First-principles data

Q: What does v2-sregTM give for Hf2ZrO (Cc) (-0.5% equibiaxial strain in (001))?
A: The near-Fermi-level density of states (DOS, window half-width ≈ 0.2 eV) is 0.333 states/eV per atom.

As measured, NpN (Fm-3m) has an ordered moment of 1.4 μB (polycrystal, for Np).
Task: estimate the HSE06 result for NpN (Fm-3m).
Answer: near-Fermi-level density of states (DOS, window half-width ≈ 0.2 eV) 0.456 states/eV per atom, near-E_F spin polarization 47.14 % and maximum local spin moment 3.021 Bohr magnetons

Task: estimate the mBEEF result for Sr3ScPt4 (P4/mmm) (remark: doubtful).
Answer: near-Fermi-level density of states (DOS, window half-width ≈ 0.2 eV) 0.391 states/eV per atom

Task: estimate the LDA result for TaNbPtS6 (Cm).
Answer: near-Fermi-level density of states (DOS, window half-width ≈ 0.2 eV) 0.445 states/eV per atom

Task: estimate the PBEsol+SOC result for Pt3Ni (P4/mmm) (uniaxially strained by +1.6% along [001]).
Answer: near-Fermi-level density of states (DOS, window half-width ≈ 0.2 eV) 1.534 states/eV per atom, maximum local spin moment 0.639 Bohr magnetons and highest atom-resolved orbital moment m_L in absolute value 0.047 Bohr magnetons

Task: estimate the HSE06 result for TaVSi2As2 (P4mm) (+1.2% equibiaxial strain in (110)).
Answer: near-Fermi-level density of states (DOS, window half-width ≈ 0.2 eV) 0.168 states/eV per atom, elastic strain energy 5.592 meV/atom and average in-plane stress (tensile positive) 4.885 GPa

Q: What does r2SCAN give for Sc5Co (C2/m) (+0.5% biaxial strain in the (001) plane)?
A: The near-Fermi-level density of states (DOS, window half-width ≈ 0.2 eV) is 1.204 states/eV per atom, the elastic strain energy is 0.339 meV/atom and the average in-plane stress (tensile positive) is 0.650 GPa.

Task: estimate the r2SCAN result for TaMo2W3Al2 (C2) (-1% equibiaxial strain in (001)).
Answer: near-Fermi-level density of states (DOS, window half-width ≈ 0.2 eV) 0.289 states/eV per atom, elastic strain energy 5.705 meV/atom and average in-plane stress (tensile positive) -5.683 GPa